First-principles data

NbIrCo (P63/mmc)
functional: HSE06
remark: without LO-TO splitting
top optical phonon: 244 cm-1

Hf3SSe2Te3 (No. 156), -3% biaxial strain in the (0001) plane
functional: rVV10
remark: without LO-TO splitting
top optical phonon: 288 cm-1

BaTiO3 (barium metatitanate) (No. 38), +4.5% shear strain between [010] and [001]
functional: r2SCAN
remark: without LO-TO splitting
top optical phonon: 563 cm-1
experiment: unstrained BaTiO3 (Amm2): highest zone-centre phonon = 532 cm⁻¹ (Raman scattering)

Mg6NiPtPd4 (I4/mmm), -0.8% uniaxial strain along [001]
functional: MACE-MPA-0 (machine-learned potential)
remark: doubtful: it relaxed to a cell whose proportions differ from the given one's by over 8%; without LO-TO splitting
top optical phonon: 286 cm-1

AlZn2Sc3Mg3 (No. 189)
functional: HSEsol
remark: without LO-TO splitting
top optical phonon: 336 cm-1

HfY2MgO6 (No. 148)
functional: HSE06
remark: without LO-TO splitting
top optical phonon: 695 cm-1

GaIn4LuN6 (No. 12)
functional: PET-OMAD-S (machine-learned potential)
remark: without LO-TO splitting
top optical phonon: 577 cm-1

Zr3PbO8 (P-43m)
functional: PET-OMat-S+D3(BJ) (machine-learned potential)
remark: without LO-TO splitting
top optical phonon: 651 cm-1

ZnMg3Si2O8 (No. 8)
functional: MACE-MPA-0 (machine-learned potential)
remark: without LO-TO splitting
top optical phonon: 813 cm-1

MoCs2Cl5 (No. 123)
functional: PBEsol
remark: not the ground state; without LO-TO splitting
top optical phonon: 293 cm-1

AuPtRhSc (No. 47)
functional: HSE06
remark: without LO-TO splitting
top optical phonon: 226 cm-1

CrB-type CoY
functional: r2SCAN
remark: without LO-TO splitting
top optical phonon: 273 cm-1

In4P3Bi (No. 215)
functional: MACE-MPA-0 (machine-learned potential)
remark: without LO-TO splitting
top optical phonon: 278 cm-1

Au2Ni4MnMgN2 (No. 139), -1% biaxial strain in the (100) plane
functional: PBEsol
remark: not the ground state; without LO-TO splitting
top optical phonon: 654 cm-1

BiMgBaF (No. 129), +2% biaxial strain in the (001) plane
functional: PBEsol
remark: without LO-TO splitting
top optical phonon: 260 cm-1

Ga4In3P6As (No. 160), +3% biaxial strain in the (0001) plane, other dimensions held
functional: PBEsol
remark: without LO-TO splitting
top optical phonon: 354 cm-1

CsErS2 (R-3m), +2.4% biaxial strain in the (0001) plane
functional: PBEsol
remark: without LO-TO splitting
top optical phonon: 248 cm-1

AuAgSr2O4 (No. 12), +1% biaxial strain in the (100) plane, other dimensions held
functional: PET-OMat-S (machine-learned potential)
remark: without LO-TO splitting
top optical phonon: 530 cm-1

RbCrS2 (R3m), +1% biaxial strain in the (10-10) plane
functional: PBEsol0
remark: without LO-TO splitting
top optical phonon: 353 cm-1

Co3Pt (No. 221)
functional: PBEsol
remark: without LO-TO splitting
top optical phonon: 222 cm-1

BiBa2Rb2Sb (No. 115)
functional: PET-MAD-S 1.6 (machine-learned potential)
remark: without LO-TO splitting
top optical phonon: 118 cm-1

CuGaSe2 (CGSe) (No. 156)
functional: r2SCAN
remark: without LO-TO splitting
top optical phonon: 277 cm-1
experiment: CuGaSe2 (chalcopyrite, I-42d): highest zone-centre phonon = 273 cm⁻¹ (single crystal, E mode, Raman)

InLu3S (No. 221)
functional: PET-MAD-S 1.6 (machine-learned potential)
remark: without LO-TO splitting
top optical phonon: 418 cm-1

Ca4As2ClI (No. 166)
functional: r2SCAN
remark: without LO-TO splitting
top optical phonon: 240 cm-1